HfZrRe2Si2 in Pm was studied in SevenNet-0 (machine-learned potential), where its volume per atom equals 16.1 Å^3/atom.
Mg2Sc2AlGaO8 in Pm was studied in DFT-LDA, where its lattice parameter a equals 5.614 Å, its unit cell dimension b equals 3.240 Å, its length of lattice vector c equals 8.445 Å, its density equals 4.026 g/cm³, its mean NN distance equals 1.926 Å and its cell angle beta (conventional cell) equals 102.8 °.
Within CHGNet 0.3.0 (machine-learned potential), the titanium niobium vanadium oxide Ti2NbVO8 in #12 is found to have an incompressibility of 185 GPa.
Within r²SCAN, the Pt-Au compound Pt3Au5 in #99 (remark: doubtful: it includes the strain energy of another functional's geometry) is found to have a heat of formation of 0.03 eV per atom.
Within GGA-PBEsol, the lanthanum zinc antimonide LaZnSb2 in #129 is found to have a heat of formation of -0.67 eV per atom.
Laves phase Bi2Cs was studied in r²SCAN, where its heat of formation equals -0.35 eV per atom.
Within SevenNet-l3i5+D3(BJ) (machine-learned potential), the copper indium aluminum oxide Cu2InAlO4 in #44 is found to have a wavenumber of the lowest-lying optical phonon at the Brillouin zone centre (negative if imaginary) of 42.00 cm-1.
A sheet of GeBiInTe4 (-1% biaxial strain in its plane) was studied in GGA-PBE (remark: doubtful), where its ionization energy equals 4.85 eV.
WMo in R-3m was studied in PET-OMat-S (machine-learned potential), where its relative energy E_rel (reference: Cmmm structure) equals 391.3 meV per atom.
Within GGA-PBEsol, the yttrium lutetium nickel antimonide YLu3Ni4Sb4 in #215 (at 6 GPa) is found to have a computed smallest valence-to-conduction band gap at the same k-point of 0.262 eV.
Ru3RhCo2Al6 in Cmmm was studied in PET-OMat-S (machine-learned potential), where its wavenumber of the lowest-lying optical phonon at the Brillouin zone centre (negative if imaginary) equals 121.9 cm-1.
Within GGA-PBE, Pd is found to have a second-order elastic constant C44 of 63.57 GPa, a Voigt-Reuss-Hill Poisson ratio ν_VRH of 0.382, a longitudinal sound velocity vl (polycrystalline) of 4.419 km/s, a polycrystalline shear wave velocity of 1.935 km/s and an elastic Debye temperature θD of 261.9 K. In the lab, Pd (Fm-3m) shows a C44 of 71.73 GPa (cubic, single crystal, 300 K), a Poisson's ratio of 0.39 (polycrystal, 295 K), a longitudinal speed of sound of 4372 m/s (polycrystal, 293 K), a transverse speed of sound of 1900 m/s (fcc) and a Debye temperature of 267 K.
Within r²SCAN, WTeO6 in #148 (remark: doubtful: it includes the strain energy of another functional's geometry) is found to have a heat of formation of -1.64 eV per atom.
Within GGA-PBE, rhombohedral BaTiO3 in R3m (-1% uniaxial strain along [0001]) is found to have an avg. transverse strain εT of 0.092 %.
Na4AsBr in #139 (-1% biaxial strain parallel to (001)) was studied in SCAN, where its energy relative to the unstrained structure equals 0.868 meV per atom and its avg. in-plane stress (+ = tension) equals -0.487 GPa.
the Mg-In compound MgIn3 in #221 was studied in r²SCAN, where its volume per atom equals 24.2 Å^3/atom.
C54-TiSi2 was studied in GGA-PBE, where its volume per atom equals 14.2 Å^3/atom. Experiment gives it a volume of 14.14 Å³/atom (diffraction).
Within GW (G₀W₀@PBEsol), the cesium aluminum gallium sulfide Cs2AlGaS4 in #5 (+2.4% equibiaxial strain in (001), other strain components zero) is found to have a computed band gap of 4.86 eV.
the cesium rubidium iron oxide Cs2Rb4Fe2O5 in #12 was studied in PBE+U, where its magnetization M equals 0.00 μB/atom.
the dysprosium lanthanum ruthenium carbide DyLaRu6C4 in #191 (+2.4% biaxial strain parallel to (11-20)) was studied in GGA-PBE, where its lattice parameter a equals 5.606 Å, its length of lattice vector c equals 5.955 Å, its density equals 9.991 g/cm³, its mean NN distance equals 2.306 Å, its distance from carbon to the closest atom in its first coordination shell equals 2.165 Å and its longest center-to-vertex distance in the C coordination polyhedron equals 2.239 Å.
Within GGA-PBE, Lu2FeGe3 in P63/mmc is found to have a heat of formation of -0.53 eV per atom.
Ge5Si7 in Cm was studied in GFN1-xTB (tight binding) (remark: without LO-TO splitting), where its highest Γ-point phonon frequency equals 432 cm-1.
L12 CuAu3 (+1.5% biaxial strain parallel to (001)) was studied in r²SCAN, where its wavenumber of the lowest-lying optical phonon at the Brillouin zone centre (negative if imaginary) equals 73.24 cm-1.
the aluminum arsenide AlAs (+1% biaxial strain parallel to (001)) was studied in GW (G₀W₀@PBE), where its computed smallest valence-to-conduction band gap at the same k-point equals 2.318 eV. As measured, unstrained AlAs (zincblende, F-43m) has a smallest direct gap of 3.03 eV (300 K, excitonic gap, high impurity content, photoluminescence).